Crystal  Space group  System  Theory  Remark  Result  expt.
MnFePd3Ni3  Pmmm  +0.8% uniaxial strain along [010]  r2SCAN meta-GGA  -  volume 12.9 Å³/atom  -
HfGe2SiO8  P2  -  SevenNet-l3i5 (machine-learned potential)  -  volume 9.7 Å³/atom  -
Pd2Co3  I4/mmm  ferromagnetically ordered  SCAN  -  density of states within about 0.4 eV of the Fermi level 0.704 states/eV per atom; spin polarisation near the Fermi level -61.56 %; largest spin moment on one atom 2.127 μB  -
Ti3WO8  C222  -3% isotropic strain within the (010) plane  PW91  doubtful: the average over energy may be far from the value at the Fermi level itself, and can even change the other way  density of states within about 0.4 eV of the Fermi level 0.487 states/eV per atom; spin polarisation near the Fermi level 53.55 %  -
Sc4C2Ge  R3m  on the lattice of In4C2Ge  r²SCAN+rVV10  -  density of states within about 0.2 eV of the Fermi level 0.730 states/eV per atom  -
B4N3P  Cm  -1.5% isotropic strain within the (001) plane  optB88-vdW  -  hole mass (harmonic mean over directions) 0.345 m_e  -
ordered AlP0.5As0.5  Pm  -  DFT (PBE)  -  lowest optical phonon at the zone centre (negative if imaginary) 72.43 cm⁻¹; mean electronic relative permittivity 8.796; long-wavelength refractive index (mean over directions) 2.966  -
Zr6BSn2  P-62m  -  PET-OMat-S (machine-learned potential)  without LO-TO splitting  highest zone-center phonon frequency 462 cm-1  -
FeScCl6  -  2D form, +2% equibiaxial in-plane strain  DFT (PBE)  -  largest spin moment on one atom 3.849 μB; energy relative to the unstrained cell 3.447 meV/atom; mean in-plane stress, positive in tension 0.625 N/m  -
Zr2HfSr3O9  P4/mmm  uniaxial [001] strain of +1%  PET-OMat-S (machine-learned potential)  -  energy relative to the unstrained cell 1.246 meV/atom; uniaxial stress, positive in tension 2.738 GPa  -
BaMnPb2  I4/mmm  -  RPBE  -  net magnetic moment 0.00 μB/atom  -
InPtLaSi2  Pmm2  uniaxial [100] strain of +1%  DFT (PBE)  -  density of states at the Fermi level 0.376 states/eV per atom; energy relative to the unstrained cell 0.469 meV/atom; uniaxial stress, positive in tension 0.721 GPa  -
HgMnTe2  R3m  -  LAK  not the ground state  net magnetic moment 1.25 μB/atom  -
NbSiC2  P3m1  -  PET-MAD-S 1.6 (machine-learned potential)  -  shear modulus (Hill average) 105.1 GPa; Young's modulus (Hill average) 268.4 GPa; elastic constant C11 365.5 GPa; elastic constant C12 102.4 GPa; elastic constant C13 113.1 GPa; elastic constant C33 418.5 GPa  -
w-BN  P63mc  -  HSE06 hybrid DFT  -  computed band gap 6.54 eV  BN (hexagonal, P63/mmc): band gap 6.4 eV (approximate)
Ga2In2N3As  Pmm2  -  DFT (PBEsol)  -  formation energy -0.07 eV/atom  -
monoclinic CsH2PO4  P2_1/m  (001) plane strained biaxially by +1.5%, remaining dimensions unchanged  DFT (PBE)  doubtful  hole mass (harmonic mean over directions) 5.676 m_e  -
SiWO5  I4mm  -  DFT (PBEsol)  doubtful  mean electron effective mass 1.09 m_e  -
SnGeSi2O8  Pm  -  SevenNet-l3i5+D3(BJ) (machine-learned potential)  without LO-TO splitting  highest zone-center phonon frequency 895 cm-1  -
SnC7  P-43m  cell parameters taken from GeC7  DFT (PBE)  -  mean distance to the nearest neighbour 1.649 Å; mean distance from the Sn site to its 4 nearest neighbours 1.892 Å  -
TaWMoN3  P3m1  +2% biaxial strain in the (0001) plane, other dimensions held  DFT (PBEsol)  -  density of states within about 0.2 eV of the Fermi level 0.512 states/eV per atom  -
In8Te2Se3S3  Pm  +0.5% isotropic strain within the (001) plane  PBE+D3(BJ)  -  volume 29.7 Å³/atom  -
ordered GeS0.5Se0.5  R-3m  -  DFT-LDA  -  formation energy -0.27 eV/atom  -
VTaO2Se2  Cmmm  -  BLYP  -  largest spin moment on one atom 1.195 μB  -
FeNi3  I4/mmm  -  BLYP  doubtful: it includes the strain energy of another functional's geometry  formation energy -0.06 eV/atom  -
Zn2HgCdS4  P3m1  +3% isotropic strain within the (0001) plane  DFT (PBEsol)  -  computed smallest direct gap 0.671 eV  -
TiMoN2  P4/mmm  -  revPBE  doubtful: it includes the strain energy of another functional's geometry  formation energy -0.72 eV/atom  -
FeCoPtNi  Pmmm  -  DFT (PBE)  -  formation energy -0.15 eV/atom  -
DyZnTl  P63/mmc  -  r²SCAN+D3(BJ)-ATM  -  density of states within about 0.2 eV of the Fermi level 1.296 states/eV per atom; spin polarisation near the Fermi level -67.96 %; largest spin moment on one atom 4.921 μB  -
AlSb  P4/mmm  -  DFT (PBE)  without LO-TO splitting  highest zone-center phonon frequency 158 cm-1  AlSb (F-43m): highest zone-centre phonon 319 cm⁻¹ (infrared reststrahlen reflectivity)
WSnLi2Se6  R3  -  DFT (PBEsol)  doubtful: the gap is so narrow that the bands may be crossed or inverted  computed smallest direct gap 0.142 eV  -
VTiHfN3  C2  -  PET-OMat-S (machine-learned potential)  -  volume 10.2 Å³/atom  -